Calculated properties

ZrPdAg (10-10) (No. 194), t_film = 12.3 Å by MACE-MPA-0 (machine-learned potential) -> γ_surf 1.6 J/m²
Sr2RuGaN (P4/mmm), neutral Sr vacancy, 30-atom cell, from the pure elements by DFT (r2SCAN) -> energy of formation 0.9 eV
SrI2-type EuI2 by hybrid DFT (HSE06) -> calculated electronic band gap 3.4 eV
WC-type ZrSe (11-20) (No. 187), t_film = 15.9 Å by DFT (r2SCAN) -> γ_surf 1.5 J/m²
GdPd2Ga3 (No. 191) by DFT (r2SCAN) -> magnetization M 1.2 μB per atom
L21 ScAu2Al, neutral V(Al), 32-atom cell, chemical potentials of the pure elements by r2SCAN+D3(BJ) (remark: doubtful) -> energy of formation 1.9 eV
LaCr4Cu3O12 (Im-3) by DFT (r2SCAN) (remark: doubtful) -> a-axis lattice constant 7.305 Å; vs lab value: a = 7.311 Å (5 K, neutron powder diffraction)
Ti3Sb (No. 221) by hybrid DFT (HSE06) (remark: doubtful: it includes the strain energy of another functional's geometry) -> ΔHf -0.4 eV/atom
VRu, (110) film, about 8 Å thick, with Fe for the outermost Ru by PBEsol+DMFT -> largest lasting magnetic moment of any d shell in the paramagnetic regime 0.622 μB, largest instantaneous d-shell magnetic moment 2.098 μB, QP mass enhancement 1.530
cubic Hf3N4, Ni(Hf), 1 out of 12 by r2SCAN+rVV10 (remark: doubtful: the moment doesn't fit the electron count, so bands are partly filled on this k-mesh) -> calculated electronic gap between occupied and empty levels 0.000 eV
VCr4Al (No. 123) by DFT (r2SCAN) (remark: doubtful: it includes the strain energy of another functional's geometry) -> ΔHf 0.0 eV/atom
Rb2Au2SeTe (010) (No. 38), t_film = 14.0 Å by DFT (PBEsol) (remark: doubtful: the cells may differ in a second way, such as a distortion that only some of them made, so their differences needn't come from the stated change) -> CBM depth below vacuum 2.7 eV
ScCo4Sn2Ge4 (I-42m), (100) surface, 9.7 Å film by PET-OMat-S (machine-learned potential) -> γ_surf 1.3 J/m²
ZrAuGe2 (P4/nmm) by DFT (r2SCAN) -> density of states within about 0.4 eV of the Fermi energy 0.418 states/eV per atom
PtTe (P42/mmc), (101) surface, 13.6 Å film by DFT (PBEsol) -> work function 4.8 eV
Li2PtF6 (No. 136), neutral H(i), 36-atom supercell by DD-PBE0 -> calculated widest DOS gap near the Fermi level EF 3.235 eV, calculated electronic gap between occupied and empty levels 0.000 eV, M_tot per cell 1 μB, maximum site-projected spin moment 0.345 μB
MgSe2 (C2/m), (100) surface, 9.2 Å film by hybrid DFT (HSE06) (remark: doubtful: it includes the strain energy of another functional's geometry) -> γ_surf 0.3 J/m²
Mg5Se4Te (No. 87) by hybrid DFT (HSE06) -> calculated electronic band gap 2.2 eV
PrCrO4 (No. 141) by hybrid DFT (HSE06) -> maximum site-projected spin moment 1.868 μB
YWN3 (Ama2), (010) surface, 21.7 Å film by DFT (PBEsol) -> ionization energy 4.8 eV
TiNb3C2N2 (No. 139), neutral C(N), 32-atom supercell by DFT (r2SCAN) -> avg. 1NN radial relaxation around the defect (+ outward, − inward) -0.043 Å, largest host-atom relaxation distance 0.065 Å
AgSn5Sb4 (No. 69) by BEEF-vdW -> density of states within about 0.4 eV of the Fermi energy 0.495 states/eV per atom
Zr5RuSb3 (No. 193), neutral V(Sb), 36-atom supercell by hybrid DFT (HSE06) -> density of states within about 0.4 eV of the Fermi energy 0.602 states/eV per atom
Al2SSe2 (No. 109), P(S), 1 out of 6 by hybrid DFT (HSE06) -> calculated widest DOS gap near the Fermi level EF 1.655 eV, calculated electronic gap between occupied and empty levels 1.655 eV, M_tot per cell 1 μB, maximum site-projected spin moment 0.463 μB
WMo2S5Te, neutral V(S) (site 2 of 5) in a sheet, 27-atom supercell by DFT (PBEsol) (remark: doubtful) -> ionization energy 5.0 eV
CaMgSb2 (Pmmn), (100) surface, 4.4 Å film by DFT (PBEsol) -> CBM depth below vacuum 4.1 eV
TiWRh3Co3 (No. 115), neutral Rh(Ti), 32-atom cell, chemical potentials of the pure elements by hybrid DFT (HSE06) (remark: doubtful: it includes the strain energy of another functional's geometry) -> energy of formation 4.1 eV
Rb2WClBr5 (No. 107) by rMS-RPBEl (remark: doubtful: a missing or small moment may come from starting with too little spin, or none) -> density of states within about 0.4 eV of the Fermi energy 0.834 states/eV per atom
Ba2Sr3Pd (Immm), (100) surface, 11.0 Å film by DFT (PBEsol) -> γ_surf 0.5 J/m²
ZrPd2O6 (11-20) (No. 162), t_film = 5.1 Å by HISS -> calculated electronic band gap 2.8 eV
Co2Ni2GeSi3 (No. 42) by PET-OMat-S (machine-learned potential) (remark: doubtful: it relaxed to a cell whose proportions differ from the given one's by over 8%; without LO-TO splitting) -> highest phonon wavenumber at q = 0 (without LO–TO splitting) 389 1/cm
Ni2Cu3Al3 (No. 189) by DFT (PBEsol) -> ΔHf -0.4 eV/atom